Relaxed structures from a DFT study of interstitial P in ZrO2 (Pca21)

They can include metastable forms and reference structures, such as a clean host or a free molecule. Learned potentials proposed many of the starting structures, and made any amorphous part.

A periodic cell (O64PZr32, charge +4, atomic moments summing to 0.7 μB), relaxed in r2SCAN with forces of up to 0.26 eV/Å left:
97
Lattice="10.5722 0 0 5.2861 -10.1442 0 5.2861 0 -10.1948" pbc="T T T"
Zr 18.659 -6.271 -10.191
Zr 10.744 -3.951 -10.193
Zr 13.402 -1.279 -10.184
Zr 10.702 -8.974 -10.087
Zr 8.051 -1.259 -10.125
O 11.998 -5.295 -8.959
O 9.34 -4.92 -8.955
O 14.639 -4.931 -8.966
O 11.976 -0.243 -8.985
O 14.652 -9.969 -8.896
O 19.913 -10 -8.851
O 17.276 -5.281 -8.945
O 6.71 -0.229 -8.815
O 16.59 -7.968 -8.441
O 8.696 -7.34 -8.448
O 13.97 -7.287 -8.407
O 6.004 -2.858 -8.42
O 11.321 -2.915 -8.401
O 13.985 -2.234 -8.402
O 11.329 -7.971 -8.313
O 8.673 -2.192 -8.348
Zr 18.283 -9.023 -7.76
Zr 13.147 -9.006 -7.71
Zr 10.44 -6.258 -7.7
Zr 15.723 -6.278 -7.683
Zr 7.759 -3.87 -7.73
Zr 13.079 -3.938 -7.712
Zr 10.458 -1.201 -7.653
Zr 5.111 -1.209 -7.578
O 8.962 -10.074 -6.364
O 11.905 -5.333 -6.417
O 6.54 -5.227 -6.408
O 14.523 -4.852 -6.408
O 9.191 -4.741 -6.433
O 11.746 -0.141 -6.372
O 14.436 -9.993 -6.341
O 6.523 -0.04 -6.208
O 15.242 -7.258 -5.851
O 12.539 -2.963 -5.902
O 7.222 -2.848 -5.903
O 7.439 -7.937 -5.801
O 9.936 -6.991 -5.845
O 4.583 -2.175 -5.803
O 9.977 -2.214 -5.822
O 12.7 -8.037 -5.737
Zr 8.055 -5.979 -5.184
Zr 10.808 -3.969 -5.158
Zr 16.055 -8.968 -5.051
Zr 13.5 -6.153 -5.117
Zr 5.472 -3.84 -5.119
Zr 8.283 -1.332 -5.106
Zr 9.303 -8.618 -4.977
Zr 13.324 -1.384 -5.003
P 11.797 -9.031 -4.949
O 12.407 -10.055 -3.927
O 12.024 -5.301 -3.841
O 6.732 -5.191 -3.826
O 9.377 -4.914 -3.844
O 14.678 -4.897 -3.844
O 12.155 -0.137 -3.771
O 9.45 -10.108 -3.671
O 14.862 -10.011 -3.745
O 11.302 -8.016 -3.682
O 8.647 -7.379 -3.435
O 13.963 -7.283 -3.36
O 11.399 -2.856 -3.411
O 6.112 -2.78 -3.363
O 6.06 -7.937 -3.253
O 3.417 -2.323 -3.267
O 8.73 -2.227 -3.293
Zr 5.153 -6.279 -2.565
Zr 10.433 -6.284 -2.604
Zr 13.059 -3.96 -2.535
Zr 7.8 -3.874 -2.53
Zr 10.514 -1.256 -2.524
Zr 5.113 -1.312 -2.417
Zr 7.725 -8.982 -2.321
Zr 13.325 -8.891 -2.329
O 6.535 -0.161 -1.374
O 6.522 -5.302 -1.286
O 11.768 -5.308 -1.306
O 3.874 -4.959 -1.28
O 9.178 -4.97 -1.33
O 9.109 -10.058 -1.177
O 14.482 -10.053 -1.175
O 1.198 -0.2 -1.179
O 4.444 -7.442 -0.883
O 9.76 -7.414 -0.946
O 12.398 -7.906 -0.794
O 7.182 -2.896 -0.776
O 12.483 -2.913 -0.768
O 9.833 -2.295 -0.793
O 4.542 -2.263 -0.689
O 7.143 -7.96 -0.633
Zr 10.705 -9.018 -0.057
Zr 8.11 -6.266 -0.023
Zr 10.73 -3.926 -0.023
